DFT results

Within rVV10, Ge2Ga2Te5 (P-3m1, #164) (at 3 GPa) is found to have a change in volume of -6.769 %.

Within MACE-MPA-0+D3(BJ) (machine-learned potential), Ga5P4As (R3m, #160) is found to have a formation energy of -0.39 eV/atom.

HfZrS4 (P-4m2, #115) was studied in DFT-PBE, where its lowest optical phonon at the zone centre (negative if imaginary) equals -69.66 cm⁻¹.

Within DFT-PBEsol, NiO (R-3m) (+2% biaxial strain in the (11-20) plane) is found to have a net magnetic moment of 0.00 μB/atom.

rutile-type FeF2 (on the lattice of MnF2) was studied in DFT-r2SCAN, where its largest spin moment on one atom equals 3.440 μB. Experimentally, unstrained FeF2 (P42/mnm) has an ordered moment of 4.05 μB (for Fe, at a low temperature).

Within PW91, Rh2MnO4 (Fd-3m, #227) is found to have a largest spin moment on one atom of 4.293 μB.

CoAgCu2 (C2/m) was studied in DFT-PBEsol, where its net magnetic moment equals 0.39 μB/atom.

PtTiSe2Te2 (P-3m1, #164) was studied in DFT (LDA), where its net magnetic moment equals 0.03 μB/atom.

InSc2YN4 (I4/mmm, #139) (-0.8% uniaxial strain along [110]) was studied in DFT-PBE (remark: doubtful), where its hole mass (harmonic mean over directions) equals 0.436 m_e.

Ge2VSbSe5 (P3m1) was studied in HSEsol, where its net magnetic moment equals 0.22 μB/atom.

Within LAK, Mo2WNb2 (I4/mmm, #139) (-1.5% uniaxial strain along [100]) is found to have a density of states within about 0.2 eV of the Fermi level of 0.515 states/eV per atom.

Within PET-OMat-S (machine-learned potential), CuNi (P4/nmm, #129) is found to have a formation energy of 0.01 eV/atom.